DFT results

Compound	Space group	Case	lab value	Functional	Remark	Result
Al2S3	I4_1md, No. 109	-	-	DFT (PBEsol)	-	second-order elastic constant C13 12.44 GPa; second-order elastic constant C33 53.30 GPa; second-order elastic constant C44 21.06 GPa; Poisson's ratio (Voigt–Reuss–Hill average) 0.242; aggregate compressional wave velocity V_P 5.174 km/s; polycrystalline shear wave velocity 3.018 km/s
ordered GeSe0.25Te0.75	Cm, No. 8	sheared by +1.8% between the [010] and [001] axes	-	DFT (PBEsol)	-	calculated minimum direct band gap 0.256 eV
Ca8Pd6CuAg	Fmm2	-	-	OFR2	-	electronic density of states near the Fermi level (within about 0.4 eV) 0.366 states/eV per atom
Pb2Ca2SbBiSe	I4mm, No. 107	-	-	DFT (PBEsol)	-	enthalpy of formation -0.57 eV/atom
PbCrS2	P4/nmm	-	-	DFT (PBEsol)	-	total magnetic moment per atom 0.91 μB/atom
ordered Ge0.5Sn0.5Te	P4/mmm, No. 123	-	-	LAK	-	average volume per atom 31.7 Å^3/atom
C3H6N8	P-1, No. 2	at 4 GPa	C3H6N8 (P-1) at ambient pressure: volume 8.57 Å³/atom (150 K, diffraction)	HSE06+D3(BJ)	-	average volume per atom 7.5 Å^3/atom
Ni3VSe4	P-42m, No. 111	-	-	DFT (PBEsol)	-	electronic density of states near the Fermi level (within about 0.2 eV) 1.018 states/eV per atom
PtS2	R-3m, No. 166	at 4 GPa	-	r²SCAN+D3(BJ)	-	calculated minimum direct band gap 1.298 eV
Ti2NbZr3Ge4	Amm2, No. 38	-1.6% (100) biaxial strain	-	PBEsol+DMFT	-	long-time d-shell moment in the paramagnet (maximum over sites) 0.303 Bohr magnetons; maximum instantaneous local moment of a d shell 1.744 Bohr magnetons; m*/m_band 1.157
Sr2AuGa	R3m	-	-	PET-OMat-S (machine-learned potential)	-	average volume per atom 36.0 Å^3/atom
Sc2CF2	R-3m	-	-	SevenNet-l3i5+D3(BJ) (machine-learned potential)	-	enthalpy of formation -2.46 eV/atom
PdZn4	Immm	on the lattice of PdCu4	-	r2SCAN meta-GGA	-	electronic density of states near the Fermi level (within about 0.2 eV) 0.257 states/eV per atom; polycrystalline shear modulus in the Voigt-Reuss-Hill approximation 54.62 GPa; Young's modulus E in the Hill approximation 151.6 GPa; Poisson's ratio (Voigt–Reuss–Hill average) 0.388; aggregate compressional wave velocity V_P 5.453 km/s; polycrystalline shear wave velocity 2.336 km/s
Al2NaS3I	Cm, No. 8	lattice fixed to that of AgAl2S3I	-	vdW-DF-C09	doubtful	average electron effective mass 0.41 m₀
Ge5SnS5Se	P3m1, No. 156	-	-	r2SCAN meta-GGA	doubtful: it relaxed to a cell whose proportions differ from the given one's by over 8%	average volume per atom 22.7 Å^3/atom
Ni5Ir	P-62m, No. 189	at 16 GPa	-	HSEsol	doubtful: the cell isn't fully relaxed	electronic density of states near the Fermi level (within about 0.2 eV) 0.426 states/eV per atom; spin polarization near E_F -49.54 %; maximum local spin moment 0.944 Bohr magnetons